Mn2FeGe [F-43m] was studied in HSE03, where its net spin moment equals 2.8 μB/atom.
Within GGA-PBEsol, Rb2Au2Se3S [Amm2] is found to have a minimum optical phonon frequency ω_min at the Γ point (imaginary modes negative) of 24.41 cm^-1.
BaSrPdAg [F-43m] was studied in GGA-PBEsol, where its intrinsic resistivity at 300 K equals 27 uOhm cm.
RbN3 [R-3m] was studied in SCAN0, where its calculated smallest direct gap equals 6.424 eV.
HfTi2C [Cmmm] was studied in GGA-PBEsol, where its cell volume per atom equals 15 Å³ per atom.
hexagonal ZnTe [P63mc] (+1.12% shear strain between [0001] and [1-100]) was studied in HSE, where its calculated band gap equals 2.3 eV. Experimentally, ZnTe (P63mc) has a band gap of 2.3 eV (nanostructure, micro-photoluminescence of single nanowires at room temperature).
Within AM05, NbPdS2 [P-6m2] is found to have a N(E) within ~0.2 eV of EF of 0.500 states/eV per atom and a mean Fermi velocity ⟨vF⟩ of 3.506 10⁵ m/s.
Within GGA-PBEsol, Ca4Ir2InGaN2 [I4/mmm] is found to have a compression modulus of 86 GPa.
TiSn3S5Se3 [R3m] was studied in MACE-MPA-0 (machine-learned potential), where its compression modulus equals 32 GPa.
Within r²SCAN, CuNiGaAl [P4mm] is found to have a theoretical density of 7.347 g cm⁻³, a mean nearest-neighbour distance of 2.498 Å, a lattice parameter a of 2.907 Å, a c lattice constant of 5.856 Å and an average Cu-site bond length (14 nearest neighbors) of 2.714 Å.
Within SevenNet-0 (machine-learned potential), Li3AgSi2O6 [P21] is found to have a compression modulus of 67 GPa.
MgPtPdGa [Pmmm] was studied in GGA-PBEsol, where its compression modulus equals 153 GPa.